Simulation summary

* CaPd2Si2 (I4/mmm), (100) surface, 8.3 Å film: GGA-PBEsol (remark: doubtful) density of states N(E) averaged over approximately EF ± 0.2 eV 0.599 states/eV per atom
* β-quartz BeF2, Au atom occupying a Be lattice site, 1 out of 9: PET-OMat-S (machine-learned potential) ΔE_sub 7.91 eV
* TaWO4 (Cmmm, orthorhombic), (100) surface plane, film 14.0 angstroms in thickness: GGA-PBEsol surface energy 1.47 J/m2
* PbCdI4 (P2/m), sheet, 1 layer: HSE VBM depth below vacuum 6.66 eV
* LiBaBi (P-62m, hexagonal), (10-10) surface plane, film 14.5 angstroms in thickness: DFT-LDA CBM depth below vacuum 2.36 eV
* NaCrSe2, (11-20) film, about 8 Å thick (on the ordered crystal's own axes), with Hg for the outermost Na: HSE calculated electronic band gap 0.76 eV
* TaNbSb2 (Imm2), (100) surface, 5.5 Å film: DFT-LDA surface energy 1.92 J/m2
* Cu2InAlO4 (P2/m), neutral O vacancy (next to 1 Al and 1 Cu), under -0.8% of biaxial strain in the (001) plane ({0001} on the underlying hexagonal axes), 32-atom cell: GGA-PBEsol calculated width of the largest electronic gap close to EF 1.520 eV, calculated HOMO-LUMO gap 1.520 eV
* MnTiO3 (R3c): r²SCAN largest local spin magnetic moment μ_spin 4.357 μ_B [expt.: ordered moment 3.9 μB (for Mn, 2 K, neutron diffraction)]
* ScN, slab model of the (110) surface, ~10 Å thick: DFT-LDA calculated electronic band gap 0.29 eV
* HfTiO4 (Cm), neutral Hf vacancy (site 2 of 2), 36-atom cell: GGA-PBE (remark: doubtful) M_tot per cell 4 μ_B
* PdTe2 (Pa-3, cubic), (001) surface plane, film 9.8 angstroms in thickness: GGA-PBEsol work function Φ 4.55 eV